Simulation summary

| Formula | Symmetry | System | Method | Remark | Result | observed |
|---|---|---|---|---|---|---|
| B₃Ga₂NSb₄ | R3m | - | MACE-MPA-0 (machine-learned potential) | without LO-TO splitting | highest-frequency Γ mode without LO–TO splitting 991 1/cm | - |
| CoAg4Ni3 | Pm | - | PET-OMat-S (machine-learned potential) | - | isotropic shear modulus μ (Hill approximation) 35.23 GPa; E_Hill 96.18 GPa; maximum zone-centre phonon frequency ω_max of the modelled cell 251.7 1/cm; Voigt-Reuss-Hill Poisson ratio ν_VRH 0.365; longitudinal wave velocity of the polycrystalline aggregate 4.147 km/s; vt (polycrystal) 1.912 km/s | - |
| CuRuW | I4mm | - | HSE | doubtful: it includes the strain energy of another functional's geometry | enthalpy of formation 0.21 eV/atom | - |
| HfS₄V | I-4 | ferromagnetic (110) sheets with alternating magnetization | HSE12s | - | largest on-site spin moment 1.087 Bohr magnetons | - |
| In₃PbRu₂ | Pmna | - | HSE03+SOC | doubtful: it includes the strain energy of another functional's geometry | total energy with respect to the Fmmm-ordered phase 4.960 meV/atom | - |
| H₄NiSr₂ | I4/mmm | - | SCAN+rVV10 | doubtful | directionally averaged hole effective mass (harmonic mean) 0.433 m0 | - |
| LaLiO₆Ti₂ | Amm2 | - | r2SCANh | - | computed energy gap 3.65 eV | - |
| Au₂Nb | P6/mmm | ε_biax = +1% in the (0001) plane | r²SCAN | - | mean atomic volume 17.5 Å^3/atom | unstrained Au2Nb (P6/mmm): volume 16.89 Å³/atom (diffraction) |
| LiO₈P₃ | C2/m | - | HSE | - | computed energy gap 6.73 eV | - |
| NaLi2Rh3O6 | R-3 | - | SCAN0 | - | computed energy gap 4.65 eV | - |
| Ca₄O₆Ru | R-3c | ε_[0001] = -0.8%, uniaxial | r²SCAN | - | lattice parameter along the a axis 9.398 Å; unit-cell parameter c 11.00 Å; ρ_calc 4.230 g/cm^3; average nearest-neighbor distance ⟨dNN⟩ 2.144 Å; shortest O nearest-neighbour distance 2.015 Å; distance from oxygen to the furthest atom in its first coordination sphere 2.015 Å | - |
| Pt2SnGeSe2 | P21 | - | HSE | - | mean atomic volume 19.5 Å^3/atom | - |
| pyrite-type N₂Si | - | ε_biax = -1.2% in the (001) plane | GGA-PBEsol | - | computed lowest direct band-gap energy E_dir 5.628 eV | - |
| CSi₈Sn | R3m | - | HSE | - | mean atomic volume 19.3 Å^3/atom | - |
| OSc₂Ti | P6₃/mmc | under biaxial strain of +2% in the (0001) plane, other dimensions fixed | WC | - | computed energy gap 0.00 eV | - |
| CuMg₂S₄Sc | I-42m | - | r²SCAN | - | electron band mass 1.00 m0 | - |
| Co2ZrSi2 | I4/mmm | - | DFT-LDA | - | average DOS within approximately ±0.2 eV of the Fermi level 0.510 states/eV per atom | - |
| Sc₂SeTe₂ | R-3m | ε_biax = +1.6% in the (0001) plane | r2SCAN+rVV10 | - | out-of-plane strain ε⊥ for the (0001) orientation -0.879 % | - |
| Nb₂Sn₃Te₁₀ | C2/m | - | HSE06+D3(BJ) | - | computed energy gap 0.00 eV | - |
| CrMn3Ni2 | Amm2 | at 8 GPa | GGA-PBEsol | - | computed energy gap 0.00 eV | - |
| UGeSe | I4/mmm | +1.5% uniaxial strain along [001], other dimensions held | PBEsol+SOC | doubtful | computed energy gap 0.00 eV | - |
| AuClS₂ | C222₁ | - | DD-r2SCANH | - | E_onset (α = 10 μm⁻¹) 2.275 eV; reflectance at 589 nm 32.77 %; index of refraction n for 589 nm light 3.674; extinction coefficient at 589 nm 0.110; index of refraction n for 193 nm light 2.198; extinction coefficient at 193 nm 0.976 | - |
| MgAl2GeO6 | R-3 | - | DFT-LDA | - | enthalpy of formation -2.89 eV/atom | - |
| Cu₂Mg₂Si₃ | C2/m | - | r²SCAN | - | mean atomic volume 15.1 Å^3/atom | - |
| FeGa₅Ni₄ | P4/mmm | - | r²SCAN | - | mean atomic volume 11.9 Å^3/atom | - |
| Al₂FeNi | P4/mmm | - | EAM (force field) | - | lowest ω_opt(Γ) (< 0 if imaginary) 160.9 1/cm | - |
| Pd₂YZn₃ | P6/mmm | - | vdW-DF-cx | - | mean atomic volume 16.6 Å^3/atom | - |
| θ-Al2Cu | I4/mcm | -2.4% biaxial strain in the (100) plane | HSE | - | mean atomic volume 14.2 Å^3/atom | unstrained Al2Cu (I4/mcm): volume 14.96 Å³/atom (diffraction) |
| BNaSe₂ | I-42d | - | EV93 | - | electron band mass 0.70 m0 | - |
| GaGdO₃ | Pm-3m | - | HSE | - | computed energy gap 4.04 eV | - |
| Cd₃MgSe₅TeZn₂ | Cm | [100], [010] shear strain component = +1.5% | r²SCAN | - | electron band mass 0.12 m0 | - |
| CoZnAl2 | Cmcm | - | r²SCAN | - | magnetic moment per atom 0.11 Bohr magnetons per atom | - |